{"compound": "TaWC", "space_group": "R3m", "method": "PBE", "ΔHf [eV atom⁻¹]": -0.3}
{"compound": "ordered Nb0.5Ta0.5W", "space_group": "P4/mmm", "method": "PBEsol", "ΔHf [eV atom⁻¹]": -0.1}
{"compound": "SnAgPdSb", "space_group": "P3m1", "method": "PET-MAD-S 1.6 (machine-learned potential)", "ΔHf [eV atom⁻¹]": -0.2}
{"compound": "AlWHfC", "space_group": "P-6m2", "method": "PBE", "remark": "doubtful: it includes the strain energy of another functional's geometry", "ΔHf [eV atom⁻¹]": -0.4}
{"compound": "ordered K0.5Na1.5O", "space_group": "Pn-3m", "method": "PBEsol", "ΔHf [eV atom⁻¹]": -1.1}
{"compound": "rhombohedral LaOF", "space_group": "R-3m", "experimental value": "formation enthalpy = -1211 kJ/mol, or -4.184 eV/atom (powder, 298 K, oxide melt drop solution calorimetry)", "method": "PBEsol", "ΔHf [eV atom⁻¹]": -3.9}
{"compound": "HgCd2La3", "space_group": "P-3m1", "method": "r²SCAN", "ΔHf [eV atom⁻¹]": -0.4}
{"compound": "Pb3CdF8", "space_group": "Pm-3m", "method": "PBE", "ΔHf [eV atom⁻¹]": -2.3}
{"compound": "rock-salt MgS", "space_group": "Fm-3m", "experimental value": "formation enthalpy = -345 kJ/mol (298 K, thermochemical tables)", "method": "PBE+D3", "ΔHf [eV atom⁻¹]": -1.5}
{"compound": "AlCo2W", "space_group": "P4/mmm", "method": "LDA", "ΔHf [eV atom⁻¹]": -0.4}
{"compound": "B1 LiF", "experimental value": "formation enthalpy = -145.5 kcal/mol (293 K)", "method": "LAK", "ΔHf [eV atom⁻¹]": -3.3}
{"compound": "Zn2AuGe", "space_group": "F-43m", "method": "PBEsol+D3(BJ)", "remark": "doubtful: it includes the strain energy of another functional's geometry", "ΔHf [eV atom⁻¹]": 0.1}
{"compound": "InAg2Au", "space_group": "P3m1", "method": "PET-OMat-S (machine-learned potential)", "remark": "doubtful: it relaxed to a cell whose proportions differ from the given one's by over 8%", "ΔHf [eV atom⁻¹]": 0.0}
{"compound": "MoTiN", "space_group": "I-4m2", "method": "r2SCAN+SOC", "remark": "doubtful: it includes the strain energy of another functional's geometry", "ΔHf [eV atom⁻¹]": -0.9}
{"compound": "Ti3CN2", "space_group": "P-3m1", "method": "PET-MAD-S 1.6 (machine-learned potential)", "ΔHf [eV atom⁻¹]": -1.7}
{"compound": "HfAu2Sn", "space_group": "Fm-3m", "method": "PBEsol", "ΔHf [eV atom⁻¹]": -0.3}